hexagonal FeCoPt2Ni2 (space group No. 187), at 6 GPa / MS-PBEl / total magnetic moment per atom 1.18 μ_B/atom
As4SO7 (space group P-1), at 6 GPa / rev-vdW-DF2 / volume 13.3 Å³/atom
N (space group P42/mnm), at 2 GPa / PET-MAD-S 1.6+D3(BJ) (machine-learned potential) / volume 16.5 Å³/atom
trigonal Sr2In6Ga (space group No. 164) / r²SCAN+SOC / volume 27.3 Å³/atom
CrB-type vanadium monoboride, -1.5% uniaxial strain along [100] / r2SCAN meta-GGA / lattice constant a 2.988 Å / length of lattice vector b 8.031 Å / c 2.969 Å / density ρ 5.756 g/cc / mean NN distance 2.004 Å / minimum first-shell coordination distance d_min of B 1.792 Å; vs experiment: VB (Cmcm): a = 3.1, b = 8.17, c = 2.98 Å (diffraction, on the paper's own axes); unstrained VB (CrB type, Cmcm): density = 5.44 g/cm³ (pycnometry)
Pb2Cd2SSe3 (space group R3m) / GGA-PBEsol (remark: without LO-TO splitting) / ω_max(Γ) 221 cm⁻¹
rhombohedral Mg3Ga2O6 (space group No. 160) / r²SCAN+rVV10 (remark: doubtful) / hole eff. mass (directional harmonic avg.) 2.596 m_e
tetragonal CsKCa2Sb2 (space group No. 99) / GGA-PBEsol / frequency of the lowest Γ-point optical mode (negative values denote imaginary frequencies) 46.25 cm⁻¹ / direction-averaged optical dielectric constant 6.385 / threshold energy for strong absorption (10 per micrometer) 1.991 eV / optical reflectance for 589 nm light 34.35 % / real refractive index (589 nm) 3.714 / extinction coefficient k at 589 nm 0.638
orthorhombic Ir6LiAl5 (space group No. 65), +1% uniaxial strain along [001] / MS-PBEl / density of states within about 0.4 eV of the Fermi energy 0.205 states/eV per atom
Sc3As2Se (space group P-3m1) / r2SCAN meta-GGA / C33 151.1 GPa / C44 71.25 GPa / polycrystalline Poisson's ratio ν (Hill average) 0.222 / aggregate compressional wave velocity VP 5.885 km/s / transverse acoustic velocity vT in polycrystalline form 3.517 km/s / Debye temperature (elastic) 422.6 K
monoclinic In4AlN5 (space group No. 8), -1% biaxial strain in the (001) plane / GGA-PBEsol / volume 14.2 Å³/atom
tetragonal Ta4Ni (space group No. 87) / HSE06 hybrid DFT / E_f 0.03 eV/atom
cubic ZrCo4Cu (space group No. 216), spins tetrahedral / BLYP / density of states within about 0.2 eV of the Fermi energy 1.878 states/eV per atom / largest local spin magnetic moment μ_spin 0.402 μ_B / E − E(parallel-spin start) 95.36 meV per Co atom
trigonal CoNiW2P4 (space group No. 164) / AM05 / density of states within about 0.2 eV of the Fermi energy 0.330 states/eV per atom
orthorhombic CSe (space group No. 62), at 1 GPa / r²SCAN+rVV10 / hole eff. mass (directional harmonic avg.) 1.448 m_e
Mg2HgBeTe4 (space group P3m1) / SevenNet-0 (machine-learned potential) / bulk elastic modulus 41 GPa